Computed values

Al1 Ge1 Pd2 in P21/c, in the unit cell of Pd2AlSn / r2SCAN / mean distance to the nearest neighbour: 2.558 Å / mean distance from the Ge site to its 8 nearest neighbours: 2.728 Å
Fe4ZnGa in C2/m, spins up-up-down / N12 / density of states within about 0.4 eV of the Fermi level: 1.008 states/eV per atom / spin polarisation near the Fermi level: 4.94 % / largest spin moment on one atom: 2.069 μB / energy relative to the parallel start: 147.0 meV per Fe atom
HgZnO2 in R-3m, -1.6% biaxial strain in the (10-10) plane / HSE06 (remark: doubtful: a label or description may not fit the structure that was computed) / calculated smallest direct gap: 2.603 eV / hole mass (harmonic mean over directions): 1.108 m_e / energy relative to the unstrained cell: 5.525 meV/atom / mean in-plane stress, positive in tension: -3.178 GPa
D022 Pd3In, -3% biaxial (001) strain at constant perpendicular cell length / LDA / calculated band gap: 0.00 eV
Sr3Cd2SnGe in C2/m / PET-OMat-S (machine-learned potential) / volume: 32.5 Å³/atom
ε-Bi2O3 in Pccn, +1% uniaxial strain along [100] / r2SCAN / longest distance from Bi to its first shell of neighbours: 2.555 Å
Lu3CoO in R-3c / PET-OMat-S (machine-learned potential) / bulk modulus: 91 GPa
MnFe3PtNi in Pmm2 / r2SCAN / magnetic moment: 2.27 μB/atom
SnGeSi6 in I-4, +1.2% biaxial strain in the (100) plane / r2SCAN-L / electron effective mass: 0.28 m_e
GaBP2 in P-4m2 / HSE06 / calculated band gap: 1.17 eV
Zr2VS4Se2 in Cm / MVS / density of states within about 0.2 eV of the Fermi level: 0.431 states/eV per atom / spin polarisation near the Fermi level: 97.68 % / largest spin moment on one atom: 1.255 μB
scandium oxide in C2/m, shear strain of +1.2% between the [001] and [010] directions / r2SCAN / calculated smallest direct gap: 4.472 eV [lab value: unstrained Sc2O3 (Ia-3): band gap = 6.3 eV]
WO2 in R3m / vdW-DF-cx / elastic constant C33: 52.24 GPa / elastic constant C44: 15.69 GPa / Poisson's ratio (Hill average): 0.249
Ga1 Ir1 Ru1 Zn1 in F-43m / LDA / density of states within about 0.2 eV of the Fermi level: 0.905 states/eV per atom / mean Fermi velocity: 4.439 10⁵ m/s
rhenium hexafluoride in R-3, under an applied pressure of 2 GPa / HSE06+D3(BJ) / magnetic moment: 0.14 μB/atom
Al1 Mo4 Ti1 W2 in R-3m, R-3m site ordering, fraction of unlike pairs = 100% / r2SCAN / density of states within about 0.4 eV of the Fermi level: 0.768 states/eV per atom